Simulation summary

trigonal ZrSnS3Se (P3m1, no. 156) / GW (G0W0@PBE) / computed minimum vertical band gap 1.968 eV
monoclinic Mo4SSeTe6 (Pm, no. 6) / r²SCAN / computed minimum vertical band gap 0.927 eV
CuSbS2O8 (Pm) / LAK / computed minimum vertical band gap 0.457 eV
rhombohedral InGaAl2S6 (R3, no. 146) / PBE0@PBE / computed minimum vertical band gap 3.082 eV
tetragonal AuI (P42/ncm, no. 138) / vdW-DF-C09 / computed minimum vertical band gap 1.233 eV
monoclinic Ti3ZrO8 (Pm, no. 6) / HSE / computed minimum vertical band gap 4.767 eV
trigonal Zn2SeTe (P3m1, no. 156) / PBE+D3(BJ) / computed minimum vertical band gap 0.710 eV; vs experiment: ZnSe0.5Te0.5 (alloy, F-43m): band gap = 2.12 eV
rhombohedral InGaAl2P4 (R3m, no. 160), -3% biaxial strain in (0001), no Poisson relaxation / HSE / computed minimum vertical band gap 2.493 eV
Ba2TiSnO6 (P4/mmm), at 8 GPa / PBE+U / computed minimum vertical band gap 3.279 eV
α-MoO3 (Pnma), +5.4% shear strain between [010] and [100] / PBE0@PBE / computed minimum vertical band gap 4.947 eV; vs experiment: MoO3 (orthorhombic alpha-MoO3, Pnma): smallest direct gap = 3.2 eV (nanostructure, diffuse reflectance spectroscopy)
Ga2TeSe, sheet / HSE06@PBE / computed minimum vertical band gap 1.974 eV
monoclinic WMo3O12 (Pm, no. 6), +1% (001) biaxial strain / PBE0 / computed minimum vertical band gap 4.490 eV
GaAl5P6 (P3m1) / HSE06@PBE / computed minimum vertical band gap 2.782 eV
trigonal InScNP (P3m1, no. 156), +1.5% (0001) biaxial strain / GW (G0W0@PBE) / computed minimum vertical band gap 1.950 eV
rutile ZnF2 (P42/mnm, no. 136) / GW (G0W0@PBE) / computed minimum vertical band gap 6.977 eV; vs experiment: band gap = 7.0 eV
MgZn3O4 (Amm2), -3.6% biaxial strain in the (010) plane / PBE0@PBE / computed minimum vertical band gap 3.856 eV; vs experiment: Mg0.25Zn0.75O (alloy, wurtzite, P63mc): band gap = 3.8 eV (film, 300 K, optical absorption)
W3S4Se2, sheet, +1.5% uniaxial strain along a shortest lattice vector / GGA-PBEsol / computed minimum vertical band gap 1.776 eV
ZnSiN2 (R-3m) / PBE+D3 / computed minimum vertical band gap 2.827 eV
monoclinic ZrCl4 (P2/c, no. 13), uniaxially strained by +1.2% along [100] / LDA / computed minimum vertical band gap 3.337 eV
PbCd5S3Se3 (Cm), +2.25% shear strain between [100] and [010] / r²SCAN / computed minimum vertical band gap 1.694 eV
ferroelectric NaNO2, uniaxially strained by +0.8% along [010] / HSE06@PBE / computed minimum vertical band gap 4.608 eV; vs experiment: unstrained NaNO2 (Imm2): optical gap = 3.14 eV (293 K)
M'-type YTaO4, initially P2/c / HSE / computed minimum vertical band gap 6.020 eV; vs experiment: YTaO4 (C2/c): band gap = 5.0 eV (transmittance)
wurtzite AlAs, -1.5% (0001) biaxial strain / GLLB-SC / computed minimum vertical band gap 3.285 eV; vs experiment: unstrained AlAs (F-43m): smallest direct gap = 3.02 eV (300 K)
orthorhombic W3MoSe8 (Pmm2, no. 25), +1.6% strain along [100], no Poisson relaxation / HSE06@PBE / computed minimum vertical band gap 1.601 eV